Computed values

Calculations on Al2In2SeTe3 in No. 156 with DFT (LDA) yield a calculated lowest direct bandgap of 0.318 eV.
With DFT-PBEsol, we obtain for ZnMgO2 in No. 160 ([11-20] axis strained uniaxially by -3%) a calculated lowest direct bandgap of 1.536 eV. In the lab, ZnMgO2 (alloy, P63mc) shows a band gap of 4.5 eV (film).
With WC, we obtain for SnHfO4 in No. 14 a calculated lowest direct bandgap of 2.430 eV.
With DD-r²SCANH, we obtain for Ag2ZnSiO4 in I-42m a calculated lowest direct bandgap of 3.299 eV.
Calculations on GaCd2AuTe4 in No. 121 with DFT-HSE06 yield a calculated lowest direct bandgap of 0.815 eV.
With rSCAN, we obtain for diamond (carbon) ([110] axis strained uniaxially by -0.5%) a calculated lowest direct bandgap of 5.752 eV. Experimentally, unstrained C (diamond, Fd-3m) has a smallest direct gap of 7.3 eV.
Calculations on Pt2Cs4S2TeSe in No. 8 (under an applied pressure of 2 GPa) with DD-PBE0 yield a calculated lowest direct bandgap of 2.513 eV.
With DFT-HSE06, we obtain for TlLi2AsI6 in No. 148 a calculated lowest direct bandgap of 2.689 eV.
Calculations on ZnMgS2 in No. 166 with DFT-HSE06 yield a calculated lowest direct bandgap of 3.322 eV.
With DFT-HSE06, we obtain for Sr3LaY3O9 in R3 a calculated lowest direct bandgap of 5.035 eV.
With DD-r²SCANH, we obtain for PbSrS2 in No. 166 a calculated lowest direct bandgap of 2.815 eV.
With DD-r²SCANH, we obtain for RbAgC2 in P4/mmm (on the lattice of KAgC2) a calculated lowest direct bandgap of 4.694 eV.
With DFT-HSE06, we obtain for CsScGeBr6 in P312 (at 1 GPa) a calculated lowest direct bandgap of 3.786 eV.
Calculations on cubic potassium tantalum oxide (shear strain of +1.2% between the [001] and [110] directions) with DFT-HSE06 yield a calculated lowest direct bandgap of 4.182 eV, an E_strain of 0.623 meV atom⁻¹ and a shearing stress (τ) of 1.314 GPa. In experiments on unstrained KTaO3 (Pm-3m), the smallest direct gap is 4.35 eV (single crystal, spectroscopic ellipsometry).
With rMGGAC, we obtain for Bi2BaO4 in No. 166 a calculated lowest direct bandgap of 3.027 eV.
With evGW0@r²SCAN, we obtain for CaTi2O4-type magnesium aluminum oxide ([001] axis strained by +1%, remaining dimensions unchanged) a calculated lowest direct bandgap of 8.490 eV.
With CAM-B3LYP, we obtain for B2PSb in R3m (+0.5% uniaxial strain along [0001]) a calculated lowest direct bandgap of 4.989 eV.
With DFT-HSE06, we obtain for K2AcSbSe4 in P2/m (on the lattice of K2AcSbTe4) a calculated lowest direct bandgap of 1.778 eV.
With DFT-HSE06, we obtain for Hg2Mg2Se3Te in No. 156 ((0001)-plane biaxial strain: +2%) a calculated lowest direct bandgap of 0.808 eV, an E_strain of 5.824 meV atom⁻¹ and a direction-averaged in-plane stress σ_ip (positive for tension) of 1.548 GPa.
With r²SCANh, we obtain for antimony selenobromide (SbSeBr) in No. 186 (same cell size and shape as SbSeCl) a calculated lowest direct bandgap of 1.260 eV.
With DFT-PBEsol, we obtain for CsNa2BiBr6 in R3 a calculated lowest direct bandgap of 3.595 eV.
Calculations on RbK2PS4 in No. 121 with DFT-HSE06 yield a calculated lowest direct bandgap of 3.828 eV and a directionally averaged hole effective mass (harmonic mean) of 1.901 m_e.
With DD-r²SCANH+SOC, we obtain for zinc-blende GaN in F-43m (+1.5% shear strain between [110] and [001]) a calculated lowest direct bandgap of 3.416 eV. In experiments on unstrained GaN (zincblende, F-43m), the band gap is 3.3 eV (0 K).
With DFT-HSE06, we obtain for Zn4SSe2Te in No. 121 ([001] axis strained uniaxially by -2%) a calculated lowest direct bandgap of 2.305 eV, an E_strain of 1.559 meV atom⁻¹ and a uniaxial tensile stress (negative in compression) of -0.941 GPa.
With DFT (LDA), we obtain for Al6N5P in P31m (-2.4% biaxial strain in the (0001) plane) a calculated lowest direct bandgap of 3.310 eV.
With TASK, we obtain for Zn4Hg2SeTe5 in No. 156 a calculated lowest direct bandgap of 0.671 eV.
With DFT-HSE06, we obtain for InRhTiMg in No. 216 (same cell size and shape as MgTiRhAl) a calculated lowest direct bandgap of 1.892 eV.
Calculations on BaAg2Se2 in P-3m1 with DD-r²SCANH yield a calculated lowest direct bandgap of 1.896 eV.
With revPBE0, we obtain for IrScMgGe in No. 216 a calculated lowest direct bandgap of 1.906 eV.
Calculations on ZnSnS2 in No. 5 with B1WC yield a calculated lowest direct bandgap of 2.106 eV.
With DD-RSH-CAM, we obtain for CdRb2GeS4 in No. 82 a calculated lowest direct bandgap of 4.183 eV.
Calculations on sodium azide (NaN3) in No. 12 with evGW@r²SCAN yield a calculated lowest direct bandgap of 8.925 eV.